Simulation summary

| Compound | Space group | System | Theory | Average volume per atom [Å^3/atom] | experiment |
|---|---|---|---|---|---|
| cubic Pd2MnGa | Fm-3m | at 20 GPa | MACE-MPA-0 (machine-learned potential) | 13.5 | - |
| RbMgSb | P4/nmm | - | rSCAN | 34.1 | - |
| orthorhombic TaW7 | Immm | - | PET-MAD-S 1.6 (machine-learned potential) | 16.2 | - |
| triclinic CaPb2O5 | P-1 | - | r²SCAN | 14.8 | - |
| tetragonal Pd9Ni2Au | P4/mmm | at 3 GPa | PET-OMat-S (machine-learned potential) | 14.6 | - |
| rhombohedral Ga2Al2BAs5 | R3m | - | GGA-PBEsol | 21.0 | - |
| trigonal BaNiO2 | P3121 | - | HSE | 16.6 | BaNiO2 (Cmcm): volume 15.58 Å³/atom (diffraction) |
| tetragonal BaAuSn3 | I4mm | -2% biaxial strain in the (001) plane | MACE-MPA-0 (machine-learned potential) | 29.5 | unstrained BaAuSn3 (I4mm): volume 27.75 Å³/atom (293 K, diffraction) |